First-principles data

lanthanum aluminate (space group P3m1) by rSCAN -> theoretical Eg 2.8 eV [lab value: LaAlO3 (R-3c): band gap 5.6 eV (single crystal, optical measurement)]
Zn3SSeTe (space group Imm2) by PBE -> mass density 4.968 g/cm^3, average nearest-neighbour interatomic distance 2.472 angstrom, a-axis lattice constant 4.103 angstrom, length of lattice vector b 4.104 angstrom, lattice parameter c 17.26 angstrom, average distance from the Zn site to its 4 nearest neighbors 2.509 angstrom
Fe6PtAu (space group P4/mmm), +1.5% strain applied along the [110] axis by PBEsol -> D(E) averaged from about 0.2 eV below to about 0.2 eV above EF 1.005 states/eV per atom, DOS spin polarization near EF -61.60 %, largest atomic spin magnetic moment 2.662 Bohr magnetons, strain energy 1.528 meV per atom, σ (uniaxial, tension positive) 2.348 GPa
iron phosphate-II by PBEsol -> total magnetic moment per atom 0.8 μB per atom
KCo2In9 (space group P6/mmm) by PET-MAD-S 1.6 (machine-learned potential) -> volume per atom 23 Å³ per atom [lab value: volume 23.63 Å³/atom (293 K, diffraction)]
CuAu-type InGaP2 by PBEsol0 -> theoretical Eg 2.3 eV [lab value: InGaP2 (phase not stated): band gap 1.83 eV (p-type)]
TaNbO5 (space group Pmn21), +0.5% strain applied along the [010] axis by LDA -> strain energy 0.311 meV per atom, σ (uniaxial, tension positive) 1.776 GPa
NbMo (space group Pm-3m) by PET-MAD-S 1.6 (machine-learned potential) -> G_VRH 60.88 GPa, polycrystalline Young's modulus (Hill) 161.0 GPa, C11 269.9 GPa, C12 91.36 GPa, C44 46.91 GPa, Poisson's ratio from the Hill-averaged bulk and shear moduli 0.322
AlBAs2 (space group Pmma) by SCAN (remark: doubtful) -> D(E) averaged from about 0.2 eV below to about 0.2 eV above EF 0.036 states/eV per atom
HfSnS4 (space group Pc) by AM05+U -> theoretical Eg (direct) 0.425 eV
CSi7 (space group Pmm2) by PET-OMAD-S (machine-learned potential) -> volume per atom 17 Å³ per atom
Mg3SeTe2 (space group Imm2) by SevenNet-0 (machine-learned potential) -> lowest q = 0 optical phonon frequency ν_opt (minus sign if imaginary) 51.29 cm-1
TaVSe2 (space group R-3m) by SevenNet-l3i5 (machine-learned potential) (remark: doubtful: it relaxed to a cell whose proportions differ from the given one's by over 8%) -> bulk modulus B0 92 GPa
Cd2ZnS2Se (space group I-4m2), biaxial ε∥ = +0.5%, (001) plane by Stillinger-Weber (force field) (remark: without LO-TO splitting) -> maximum zone-center phonon frequency (no LO-TO splitting) 430 cm-1
Cd5Hg3Te8 (space group Pm), Pm order with 46% unlike pairs by mBJ -> theoretical Eg 0.8 eV
GeAs2S2Te2 (space group Imm2) by PBEsol -> volume per atom 24 Å³ per atom